Simulation summary

Ti₂CS MAX phase; r2SCAN+rVV10; longitudinal sound speed: 9.06 km s⁻¹; speed of sound (shear): 5.54 km s⁻¹; Debye temperature TD: 786 K; vs expt.: longitudinal speed of sound 8180 m/s (polycrystal), transverse speed of sound 5200 m/s, or 5.2 km/s (polycrystal), Debye temperature 765 K (hexagonal 211 MAX phase, ceramic, calorimetric, specific heat)
triclinic copper tungstate (P1̄); revPBE+D3; bulk elastic modulus: 105 GPa; vs expt.: bulk modulus 139 GPa
In₂La₂BaS₇ (Pbam), at the r²SCAN equilibrium geometry; DD-r2SCANH with spin-orbit coupling; calculated minimum direct energy gap: 2.63 eV
ThRh3 (Pm-3m); r2SCAN+rVV10; cohesive energy (Ec): 6.68 eV per atom
chalcopyrite-type zinc silicon phosphide; revPBE+D3; formation energy per atom: -0.29 eV per atom; vs expt.: formation enthalpy -123.9 kJ/mol
3R-silver indium oxide; HSEsol; formation energy per atom: -1.12 eV per atom
fluorite europium(II) fluoride; revPBE; second-order elastic constant C33: 102 GPa; second-order elastic constant C44: 23.1 GPa; second-order elastic constant C66: 23.1 GPa; vs expt.: C44 29.9 GPa (fluorite, single crystal, 300 K, ultrasonic)
rock-salt zirconium nitride (Fm3̄m); r2SCANh; formation energy per atom: -1.94 eV per atom; vs expt.: formation enthalpy -87 kcal/mol (298 K)
Na2IrO3 (C2/m); r2SCANh; net spin moment: 0.17 μB/atom
wurtzite copper hydride; optB88-vdW; calculated minimum direct energy gap: 1.72 eV
Pd₃Gd (Pm3̄m); BLYP; V/N: 19.0 A^3/atom; vs expt.: volume 16.98 Å³/atom (diffraction)
half-Heusler titanium cobalt antimonide (F4̄3m); AM05; V/N: 16.4 A^3/atom